formula & space group & system & functional & remark & cell volume per atom [Å^3/atom] & measured \\
\hline
SnSi5 & Fmm2, orthorhombic & - & PBEsol & - & 23.4 & - \\
ordered HgSe0.75S0.25 & Cm, monoclinic & - & r²SCAN+D3(BJ) & - & 26.8 & - \\
AlCdF5 & Immm, orthorhombic & - & LDA & - & 12.7 & - \\
Sn2GeTe3 & C2/c, monoclinic & - & PBEsol & - & 29.1 & - \\
ordered CdS0.75Se0.25 & Pmc2_1, orthorhombic & - & r²SCAN & - & 26.3 & - \\
W7Ta & C2/m, monoclinic & uniaxial strain ∥ [100]: +1.6% & EAM (force field) & - & 16.2 & - \\
Al6N5As & R3, rhombohedral & +1% (0001) biaxial strain & SevenNet-l3i5 (machine-learned potential) & - & 12.4 & - \\
Pb3Ru2La3 & C2/m, monoclinic & - & r²SCAN & - & 27.0 & - \\
Rh2CrCd & P4/mmm, tetragonal & - & r²SCAN & doubtful: a missing or small moment may come from starting with too little spin, or none & 14.4 & - \\
NbTiN2 & P4/mmm, tetragonal & -1.6% (001) biaxial strain & PBEsol & - & 9.7 & - \\
PdV2 & Cmmm, orthorhombic & - & r²SCAN & - & 13.8 & - \\
AuFe4Mo & F-43m, cubic & -1% (001) biaxial strain & EAM (force field) & - & 13.1 & - \\
Mn2RuZnC & P4/mmm & - & PBEsol & not the ground state & 11.4 & - \\
indium(III) arsenide (InAs) & P-6m2, hexagonal & - & HISS+SOC & - & 22.0 & InAs (F-43m): volume = 27.79 Å³/atom (diffraction) \\
AgCuHgSnTe4 & I-4 & - & BEEF-vdW & - & 34.1 & - \\
ordered FeAl1.5Ga0.5 & C2, monoclinic & - & PET-OMat-S (machine-learned potential) & - & 13.0 & - \\
Sn2PTeSe3 & C2, monoclinic & - & r²SCAN & - & 28.5 & - \\
GaAuZr & P-6m2, hexagonal & - & HSEsol & - & 18.0 & - \\
LiPdV2 & P4/mmm, tetragonal & - & r²SCAN & - & 13.1 & - \\
cubic VBaO3 & - & - & PBEsol & doubtful & 11.8 & - \\
VNbLi2S4 & P-6m2, hexagonal & - & PBEsol & - & 14.7 & - \\
GaSH & Amm2, orthorhombic & - & rev-vdW-DF2 & - & 19.2 & - \\
TiNi & P31m, trigonal & at p = 8 GPa & EAM (force field) & doubtful & 13.4 & TiNi (P21/m) at ambient pressure: volume = 13.73 Å³/atom (diffraction) \\
NiRh2Cs2S4 & Cmme, orthorhombic & -2.4% (001) biaxial strain & PBEsol & - & 23.5 & - \\